Calculated properties

Compound & Space group & Case & observed & Method & Theoretical minimum direct energy gap [eV] \\
\hline
alpha-HAlO$_2$ & - & - & - & PBE+D3 & 6.080 \\
InTe & P6$_3$/mmc, No. 194 & 2D sheet, 1 layer & InTe (P63/mmc): band gap 1.8 eV (film, 2 layers, scanning tunnelling spectroscopy) & LDA & 1.514 \\